DFT results

When monoclinic AuAl (P21/m, no. 11) is calculated with revPBE+D3(BJ) (remark: doubtful: it relaxed to a cell whose proportions differ from the given one's by over 8%), the average volume per atom is 16.3 Å³/atom. We ran PET-OMat-S (machine-learned potential) on tetragonal Ba3HfSn2O9 (P4/mmm, no. 123) (-2% (001) biaxial strain) and found that its average volume per atom is 14.3 Å³/atom. When MgCd2ZnO4 (Pm) is calculated with PBE, the average volume per atom is 14.4 Å³/atom. When tetragonal La2ScAlO6 (I4/m, no. 87) ([100] axis strained uniaxially by +1%) is calculated with PBEsol, the average volume per atom is 11.9 Å³/atom. When tetragonal SrAgOF (P4/nmm, no. 129) (2 GPa) is calculated with PET-OMat-S (machine-learned potential), the average volume per atom is 15.6 Å³/atom. When rhombohedral GeVCSn (R3m, no. 160) is calculated with rev-vdW-DF2, the average volume per atom is 17.9 Å³/atom. We ran LDA on trigonal AuScAsCl (P3m1, no. 156) (remark: doubtful: it relaxed to a cell whose proportions differ from the given one's by over 8%) and found that its average volume per atom is 22.1 Å³/atom. When cubic ordered Mg0.75Zn0.25O (Pm-3m, no. 221) is calculated with PBEsol, the average volume per atom is 9.7 Å³/atom. We ran PBEsol on Ti2CN (Pmmn) (-0.8% uniaxial strain along [100]) and found that its average volume per atom is 9.6 Å³/atom. When rhombohedral TiWCP (R3m, no. 160) is calculated with PBEsol, the average volume per atom is 12.5 Å³/atom. We ran MACE-MPA-0 (machine-learned potential) on Ti2Cr2AlN3 (P63mc) (-4.5% biaxial strain in the (0001) plane) and found that its average volume per atom is 9.9 Å³/atom. Measurements on ZrN (Fm-3m) find a volume of 11.99 Å³/atom (diffraction). We ran LDA on B1 zirconium nitride and found that its average volume per atom is 11.5 Å³/atom.